Computed values

With r²SCAN, we obtain for Sr2(SO4)2·H2O (P31) an average volume per atom of 13 Å³ per atom.
With r2SCAN+rVV10, we obtain for MgSr2N2 (I4/m) an average volume per atom of 20 Å³ per atom.
Calculations on GaInBiLaO6 (Pc) with HSE06 yield a calculated min. direct gap of 4.44 eV, a calculated band gap including spin-orbit coupling of 3.64 eV, a ρ_calc of 8.10 g/cm3 and an energy above the convex hull of competing phases of 90 meV/atom.
With r²SCAN, we obtain for Rh3Nb (Pm-3m) (no spin) a ρ_calc of 11.54 g/cm3, a cohesive energy per atom of 6.26 eV per atom and a D(EF) of 0.502 per eV per atom.
Calculations on Ir18Ti17Si (P4/mmm) with r²SCAN yield a ρ_calc of 13.48 g/cm3, an energy above the convex hull of competing phases of 8 meV/atom, a cohesive energy per atom of 6.86 eV per atom and a D(EF) of 0.58 per eV per atom.
Calculations on ScMn4N5 (R-3m) with r²SCAN yield a net spin moment of 0.0 Bohr magnetons per atom.
Calculations on Ti3Hf3C2N3 (Cm) with PBEsol yield an incompressibility of 225 GPa.
Calculations on Co5Ge (C2/m) with r²SCAN yield a net spin moment of 1.4 Bohr magnetons per atom.
With r²SCAN, we obtain for V12PtMg5O36 (C2/m) an average volume per atom of 11 Å³ per atom.
Calculations on Zn2Mg7As2Te6 (P-4m2) with HSE06 yield a calculated min. direct gap of 1.62 eV.
With r²SCAN, we obtain for the (100) IrAs2 surface (P2/c) (remark: may be polar) a γ_surf of 1.5 J/m2.
Calculations on the (001) In3La7O2 surface (I4/mmm) with r²SCAN (remark: on (001)) yield a dissociative adsorption barrier of gas-phase N2 (r2SCAN) of 0.00 eV.
Calculations on AlGe14P (Pm) with r²SCAN yield a heat of formation of -0.1 eV per atom.
Calculations on Ga(NO2)3 (R-3c) with G0W0 with spin-orbit coupling yield a calculated Eg of 7.1 eV.
With HSE06+D3, we obtain for PtRb8Te3 (Pm-3m) a heat of formation of -0.8 eV per atom.
In experiments on Sn2K2O3 (R-3m), the volume is 21.28 Å³/atom (diffraction). With r2SCAN+rVV10, we obtain for Sn2K2O3 (Pmmn) an average volume per atom of 20 Å³ per atom.
With r²SCAN, we obtain for RuPrSi (P4/nmm) (face: (0 0 1)) an area-weighted mean surface energy from the Wulff construction of 0.99 J/m2, a percentage area of the main crystallographic form in the equilibrium habit of 53 %, an equilibrium crystal shape (ECS) flatness of 2.78, an elongation of the equilibrium morphology of 1, a sphericity of the Wulff shape of 0.79 and a 5 nm particle formation energy of -0.618 eV per atom.
With r²SCAN, we obtain for a dilute W solute in ReCoB (Pnma) an E_sol(W_Re) of -0.71 eV, a ΔH_sol(W on Re site) at saturation of -0.24 eV and a misfit volume of substitutional tungsten on the rhenium sublattice of 0.9 Å^3.
With r²SCAN, we obtain for the (31-1) surface of Sc2Zr2N3 (C2/m) a work function of 2.9 eV.
With HSE06, we obtain for Pb4O7 (R-3) a net spin moment of 0.0 Bohr magnetons per atom.
With r²SCAN, we obtain for La9O9(O3)(O2)4 (C2/m) a ρ_calc of 5.81 g/cm3, an energy above the convex hull of competing phases of 29 meV/atom and a cohesive energy per atom of 6.08 eV per atom.
With r²SCAN, we obtain for Zr16O7N17 (P1) a heat of formation of -2.3 eV per atom.
Calculations on Hf7Sc6NaN14 (R-3) with r²SCAN yield a G of 177 GPa and a Young's modulus E of 422 GPa.
With HSE06+D3, we obtain for Al2GeSe (I-42d) a net spin moment of 0.0 Bohr magnetons per atom.